First-principles data

monoclinic Pr2Sm3Sn4 (P21/c, #14) by r²SCAN => mean atomic volume 30.7 Å³/atom
orthorhombic CdGaSbS (Pmn21, #31) by r²SCAN+rVV10 => mean atomic volume 26.6 Å³/atom
monoclinic LiBeN (P21/c, #14) by r²SCAN => mean atomic volume 8.4 Å³/atom [measured: volume 8.58 Å³/atom (diffraction)]
C2N2 (Pbca) by r²SCAN => mean atomic volume 17.6 Å³/atom
tetragonal YFeSi3 (I4mm, #107) by r²SCAN => mean atomic volume 15.7 Å³/atom
orthorhombic LaCu (Pnma, #62), treated as non-magnetic by r²SCAN => mean atomic volume 24.6 Å³/atom
monoclinic Cd2Sn2As3N (C2, #5) by r²SCAN => mean atomic volume 24.5 Å³/atom
monoclinic SiTeS (C2/m, #12) by r²SCAN+rVV10 => mean atomic volume 29.9 Å³/atom
cubic MgCr2O4 (Fd-3m, #227) by GGA-PBEsol => mean atomic volume 10.2 Å³/atom [measured: volume 10.33 Å³/atom (diffraction)]
monoclinic AgCdAlTe3 (Cc, #9) by r²SCAN+rVV10 => mean atomic volume 31.7 Å³/atom
Mg2ZnS3 (Cc) by r²SCAN => mean atomic volume 21.6 Å³/atom
Co2HfGa (Fm-3m) by r²SCAN => mean atomic volume 13.6 Å³/atom